First-principles data

crystal; space group; functional; remark; result; measured
Cs2K5SbTe2; I4/mmm; HSE06+D3; -; "theoretical smallest valence-to-conduction band separation at the same k-point 1.69 eV; theoretical band-gap energy (incl. SOC) 1.53 eV; D_calc 3.46 g/cc; E_hull (compound itself excluded from the hull) 21 meV atom⁻¹"; -
alpha-GaO(OH); Pnma; HSE06+D3; -; "theoretical smallest valence-to-conduction band separation at the same k-point 5.67 eV; theoretical band-gap energy (incl. SOC) 5.67 eV; D_calc 5.31 g/cc; E_hull (compound itself excluded from the hull) -15 meV atom⁻¹"; "density = 5.23 g/cm³ (orthorhombic, 298 K); GaO(OH) (Pnma): band gap = 4.9 eV (nanostructure, UV-vis absorption); GaO(OH) (α, orthorhombic, Pnma): optical gap = 5.27 eV (direct allowed, sol-gel film on quartz annealed at 300 C, UV-VIS absorption)"
rocksalt MnO; -; r²SCAN+U; -; theoretical smallest valence-to-conduction band separation at the same k-point 2.70 eV; -
CaGe; P2_1/c; hybrid DFT (HSE06); -; "theoretical smallest valence-to-conduction band separation at the same k-point 0.89 eV; theoretical band-gap energy (incl. SOC) 0.58 eV"; -
HgCd2O2(OH)Cl; C2/m; hybrid DFT (HSE06); -; theoretical smallest valence-to-conduction band separation at the same k-point 2.36 eV; -
Na2O2; I41/acd; hybrid DFT (HSE06); -; theoretical smallest valence-to-conduction band separation at the same k-point 4.67 eV; -
Ca5Y2O8; Immm; hybrid DFT (HSE06); -; theoretical smallest valence-to-conduction band separation at the same k-point 4.73 eV; -
GdLuScH3O3; Imm2; hybrid DFT (HSE06); -; "theoretical smallest valence-to-conduction band separation at the same k-point 4.55 eV; theoretical band-gap energy (incl. SOC) 4.26 eV"; -
SrZrN2; R-3m; hybrid DFT (HSE06); -; "theoretical smallest valence-to-conduction band separation at the same k-point 1.73 eV; theoretical band-gap energy (incl. SOC) 1.15 eV"; -
W4O5(PO4)4; P1; r²SCAN+U; -; theoretical smallest valence-to-conduction band separation at the same k-point 1.18 eV; -
BaCa6Bi2SiO6; Cmcm; hybrid DFT (HSE06); -; theoretical smallest valence-to-conduction band separation at the same k-point 1.72 eV; -
CaCdMn11Al7Si11O44(AsO4); P1; r²SCAN+U; -; theoretical smallest valence-to-conduction band separation at the same k-point 2.33 eV; -
Nb2Mo3S8Cl2; R3m; HSE06+D3; -; "theoretical smallest valence-to-conduction band separation at the same k-point 1.41 eV; D_calc 5.17 g/cc"; -
In2Se5; C2/m; hybrid DFT (HSE06); -; theoretical smallest valence-to-conduction band separation at the same k-point 1.77 eV; -
BaAgP; P6_3/mmc; hybrid DFT (HSE06); -; "theoretical smallest valence-to-conduction band separation at the same k-point 1.10 eV; theoretical band-gap energy (incl. SOC) 0.73 eV"; -
Bi2MgO6; P-31m; hybrid DFT (HSE06); -; "theoretical smallest valence-to-conduction band separation at the same k-point 1.87 eV; theoretical band-gap energy (incl. SOC) 1.91 eV"; Bi2MgO6 (trirutile, P42/mnm): band gap = 1.61 eV, band gap = 1.66 eV (powder, UV-Vis diffuse reflectance)
cubic Ag3PO4; -; hybrid DFT (HSE06); -; "theoretical smallest valence-to-conduction band separation at the same k-point 1.91 eV; theoretical band-gap energy (incl. SOC) 1.76 eV"; -
KMgTeCl; P2_1/c; hybrid DFT (HSE06); -; "theoretical smallest valence-to-conduction band separation at the same k-point 3.74 eV; theoretical band-gap energy (incl. SOC) 3.52 eV"; -
Cu2CdGeSeS3; Cm; hybrid DFT (HSE06); -; theoretical smallest valence-to-conduction band separation at the same k-point 1.41 eV; -
SrSmCuS3; Pnma; hybrid DFT (HSE06); 4f levels left out; "theoretical smallest valence-to-conduction band separation at the same k-point 2.15 eV; theoretical band-gap energy (incl. SOC) 2.14 eV"; -
SnS2; R-3m; hybrid DFT (HSE06); -; "theoretical smallest valence-to-conduction band separation at the same k-point 2.19 eV; theoretical band-gap energy (incl. SOC) 1.96 eV"; "SnS2 (CdI2 type (C6), P-3m1): smallest direct gap = 2.88 eV (direct transition, optical absorption); SnS2 (hexagonal, P-3m1): band gap = 2.3 eV"
Ca2Au2O7; Imma; hybrid DFT (HSE06); -; theoretical smallest valence-to-conduction band separation at the same k-point 1.80 eV; -
NaDyTi2O6; Pmn2_1; hybrid DFT (HSE06); 4f levels left out; theoretical smallest valence-to-conduction band separation at the same k-point 4.14 eV; -
Zn3Ga4Ge6N14; P3; HSEsol; -; "theoretical smallest valence-to-conduction band separation at the same k-point 3.53 eV; D_calc 5.97 g/cc; E_hull (compound itself excluded from the hull) 33 meV atom⁻¹"; -
Li4ZnTeO6; Fddd; hybrid DFT (HSE06); -; "theoretical smallest valence-to-conduction band separation at the same k-point 4.40 eV; D_calc 4.79 g/cc; E_hull (compound itself excluded from the hull) 10 meV atom⁻¹"; -
zircon-type YAsO4; I4_1/amd; hybrid DFT (HSE06); -; theoretical smallest valence-to-conduction band separation at the same k-point 6.11 eV; -
Bi2NbO5Cl; P-1; hybrid DFT (HSE06); -; "theoretical smallest valence-to-conduction band separation at the same k-point 4.10 eV; theoretical band-gap energy (incl. SOC) 3.42 eV"; -
garnet-type Na3Sc2V3O12; -; r²SCAN+U; -; theoretical smallest valence-to-conduction band separation at the same k-point 3.63 eV; -
Ga3BAs4; Pmn21; hybrid DFT (HSE06); -; "theoretical smallest valence-to-conduction band separation at the same k-point 1.43 eV; theoretical band-gap energy (incl. SOC) 1.36 eV"; -
Li3IrH6; Im-3m; DFT (r2SCAN); -; theoretical smallest valence-to-conduction band separation at the same k-point 3.96 eV; -
La3VO6; Cmc2_1; hybrid DFT (HSE06); -; "theoretical smallest valence-to-conduction band separation at the same k-point 2.59 eV; D_calc 5.88 g/cc; E_hull (compound itself excluded from the hull) 55 meV atom⁻¹"; -
In4GaTe5; Cmcm; hybrid DFT (HSE06); -; "theoretical smallest valence-to-conduction band separation at the same k-point 1.15 eV; theoretical band-gap energy (incl. SOC) 0.90 eV"; -